Task: estimate the PBE+D3(BJ) result for a sheet of TaSe2 (P63/mmc) (2 layers).
Answer: mean NN distance 2.597 Å, vertical distance between the top and bottom atoms 9.732 Å and mean interlayer spacing ⟨d⟩ 6.362 Å

Q: What does PET-MAD-S 1.6 (machine-learned potential) give for Nb3TaN4 (Imm2)?
A: The polycrystalline shear modulus in the Voigt-Reuss-Hill approximation is 178.0 GPa and the Hill-averaged Young's modulus is 427.8 GPa.

Q: What does vdW-DF-C09 give for a neutral missing W atom (v_W) in WNa2O4 (Fd-3m) (56-atom cell)?
A: The total magnetization of the cell is 6 μ_B and the maximum spin magnetic moment on a single atom is 1.450 μ_B.

Q: What does PBEsol give for AlInO3 (R32)?
A: The lattice constant a is 5.189 Å, the unit-cell parameter c is 13.61 Å, the ρ is 5.961 g cm⁻³, the mean NN distance is 1.973 Å and the mean interatomic distance between oxygen and its 2 nearest neighbouring atoms is 1.954 Å.

Task: estimate the PBE result for the (11-20) surface of TiMoN2 (P-6m2) (8.5 Å film) (remark: doubtful: it includes the strain energy of another functional's geometry).
Answer: surface energy σ 2.6 J/m²

Task: estimate the PBEsol result for AlBN2 (Cm).
Answer: calculated min. direct gap 3.432 eV

When MgSiO3 (R-3) is measured, the volume is 8.75 Å³/atom (diffraction).
Task: estimate the MACE-MPA-0 (machine-learned potential) result for MgSiO3 ilmenite.
Answer: mean atomic volume 9 Å³/atom

Q: What does PBE give for a sheet of ScSbSe2Te?
A: The lattice constant a is 4.085 Å, the b is 7.073 Å, the mean NN distance is 2.789 Å, the vertical distance between the top and bottom atoms is 6.786 Å and the mean interatomic distance between selenium and its 3 nearest neighbouring atoms is 2.721 Å.